Calculated properties

DFT-HSE06 gives Ba2LaSbO6 in R-3 a static permittivity of 24.0. In the lab, it shows a static permittivity of 15.8 (polycrystal, resonant modes of a filled microwave cavity). DFT-r2SCAN predicts that ordered Mg0.5Cd0.5Se2C2N2 in P-1 has a static permittivity of 10.0. DFT-r2SCAN predicts that rutile-type zirconium(IV) oxide in P42/mnm has a static permittivity of 34.0. When ZrO2 (phase not stated) is measured, the static permittivity is 24. r2SCAN+rVV10 gives LiMg2SbTe in P3m1 a static permittivity of 18.7. r2SCAN+rVV10 gives MgAl2Se4 spinel a static permittivity of 10.9. r2SCAN+rVV10 predicts that the rubidium cadmium germanide Rb2CdGe4 in Imm2 has a static permittivity of 9.7. r2SCAN+rVV10 gives K2AgVSe4 in Fddd a static permittivity of 8.4. DFT-r2SCAN gives KPbF3 in R3c a static permittivity of 11.5. DFT-r2SCAN gives rubidium hexafluoronickelate(IV) in Fm-3m a static permittivity of 4.6. DFT-r2SCAN predicts that CsLaO2 in P63/mmc has a static permittivity of 20.2. DFT-HSE06 predicts that the francium magnesium fluoride FrMgF3 in Pm-3m has a static permittivity of 11.4. r2SCAN+rVV10 predicts that NbO2I in Pnma has a static permittivity of 14.3. DFT-r2SCAN predicts that θ-Al2O3 in C2/m has a static permittivity of 8.3. Measurements on Al2O3 (α (corundum), R-3c) find a static permittivity of 9.6 (298 K, 99% Al2O3 ceramic). DFT-r2SCAN predicts that Nd2TiO2Se3 in C2221 has a static permittivity of 24.5. r2SCAN+rVV10 gives Cs2CdSn4 in Imm2 a static permittivity of 10.4. DFT-r2SCAN predicts that Cu3VTe2S2 in Cmm2 has a static permittivity of 9.2.